Computed values

Task: estimate the r2SCAN+rVV10 result for TlSb (thallium antimonide) in P2₁/c, monoclinic.
Answer: heat of formation 0.03 eV atom⁻¹

Task: estimate the DFT (r2SCAN) result for BiHf₂TaO₈ in P1, triclinic.
Answer: magnetization M 0.00 Bohr magnetons per atom

Q: What does DFT (r2SCAN) give for Be₁₀Al₂C₅N₂ in R3m, rhombohedral?
A: The theoretical E_gap is 0.94 eV.

Task: estimate the r2SCAN+U result for K5Ni2F11 in P4mm.
Answer: crystallographic density D_x 3.02 g cm⁻³ and formation energy ΔE_cp relative to the most competing phases 72 meV atom⁻¹

Q: What does hybrid DFT (HSE06) give for Cs₂PbSn in C2/c, monoclinic?
A: The theoretical smallest direct band-gap energy E_g,dir is 1.34 eV.

Q: What does DFT (r2SCAN) give for rutile-type ruthenium dioxide?
A: The highest magnetic moment on any atom is 0.75 μB, the magnetic polarization J is 0.00 T and the energy advantage of parallel spin alignment over the best alternative arrangement is -31 meV per magnetic atom.

Task: estimate the DFT (r2SCAN) result for η-Hf₃N₂.
Answer: theoretical E_gap 0.00 eV

Q: What does DFT (r2SCAN) give for Gd₃Au₂In in P-3m1, trigonal?
A: The rigidity modulus is 20 GPa and the Young's modulus E is 54 GPa.

Q: What does DFT-PBE give for NaMgSb in P4/nmm?
A: The theoretical smallest direct band-gap energy E_g,dir is 1.13 eV.

Task: estimate the r2SCAN+rVV10 result for rock-salt lead telluride.
Answer: theoretical smallest direct band-gap energy E_g,dir 1.02 eV
In experiments on PbTe (Fm-3m), the smallest direct gap is 0.32 eV (rocksalt, 300 K).

Q: What does DFT (r2SCAN) give for Mn2CoGe2 in Pmma?
A: The volume per atom is 14.3 Å³/atom.

Q: What does DFT (r2SCAN) give for ScRh₃C in Pm-3m, cubic?
A: The crystallographic density D_x is 9.01 g cm⁻³, the atomisation energy per atom is 6.14 eV atom⁻¹ and the electronic density of states at the Fermi level N(E_F) is 0.09 per eV per atom.

Q: What does DFT (r2SCAN) give for CuCrSe₂ (copper chromium diselenide) in R3m, rhombohedral?
A: The volume per atom is 19.1 Å³/atom.
Experimentally, CuCrSe2 (R3m) has a volume of 18.89 Å³/atom (diffraction).

Q: What does DFT (r2SCAN) give for Rb2As3 in Fmmm?
A: The high-frequency dielectric constant ε_∞ (r2SCAN) is 5.22.

Task: estimate the r2SCAN+rVV10 result for (NH₄)₂HAsO₄ in P2₁/c, monoclinic.
Answer: theoretical E_gap 4.77 eV

Task: estimate the DFT (r2SCAN) result for orthorhombic perovskite CaCoO₃ in Pnma, orthorhombic.
Answer: magnetization M 0.00 Bohr magnetons per atom